Simulation summary

With HSE06, we obtain for BaSrZrSnO6 (F-43m) a calculated band-gap energy of 6.0 eV.
With r2SCAN, we obtain for the (102) surface of MgAl2GeN4 (I-42m) an IP of 5.1 eV.
With r2SCAN+rVV10, we obtain for RbVO$_{3}$ (#57) a shear modulus μ of 16 GPa and a modulus of elasticity of 41 GPa.
Calculations on AgHg$_{2}$BSe$_{4}$ (#82) with r2SCAN yield a calculated direct gap E$_{g}$^dir of 0.08 eV.
Calculations on a PbSbO$_{2}$I(114) slab (#107) with r2SCAN+rVV10 yield a surface energy γ of 0.4 J/m^2.
With r2SCAN+rVV10, we obtain for a GaGe$_{6}$Te$_{8}$(01$\bar{1}$5) slab (#148) a surface energy γ of 0.2 J/m^2.
With r2SCAN, we obtain for a Re$_{2}$FeSn(100) slab (#216) a surface energy γ of 1.3 J/m^2.
Calculations on DyReB$_{4}$ (#55) with r2SCAN yield a mass density of 10.51 g/cm^3 and a DOS(E$_{F}$) of 0.25 per eV per atom.
With r2SCAN, we obtain for an Ag$_{5}$Ga$_{2}$(201) slab (#15) (remark: on (201), next to Ga) a r²SCAN barrier height E$_{b}$ for dissociative chemisorption of gaseous H$_{2}$O of 0.91 eV, a kinetic barrier to dissociation of surface-bound H$_{2}$O with the r2SCAN meta-GGA of 1.16 eV and an energy of the H$_{2}$O dissociation transition state with the r2SCAN functional of 0.913 eV.
Calculations on a LiNi$_{6}$Si$_{4}$(20$\bar{2}$1) slab (#187) with r2SCAN (remark: on the NiSi side of (20−21), O next to Li and Si, H to Ni) yield a H$_{2}$O dissociated-state energy with the fragments next to each other (r2SCAN meta-GGA) of -1.34 eV.
With r2SCAN, we obtain for Ti$_{4}$Rh$_{3}$ (#148) a volume of 15 Å³ per atom.
With r2SCAN, we obtain for HfZr$_{5}$C$_{5}$ (#12) (NSP calculation) a volume of 14 Å³ per atom.
With r2SCAN, we obtain for γ-TiAl (#123) a √⟨v_F²⟩ of 3.85 10⁵ m/s, a plasma frequency along the a axis of 4.50 eV, a plasma frequency along the b axis of 4.50 eV and an ω$_{p}$,c of 3.68 eV.
Calculations on Mg$_{5}$MnRh$_{6}$ (#65) with r2SCAN yield a volume of 15 Å³ per atom.
Calculations on TbHfON (#160) with r2SCAN yield a volume of 13 Å³ per atom.
Calculations on MgZnSnO$_{4}$ (#91) with a hybrid's calculation of manganese's light (HSE06 ΔSCF on r2SCAN+U's structure, scaled to measurement) yield a Mn²⁺ photoluminescence (PL) energy of 2.42 eV.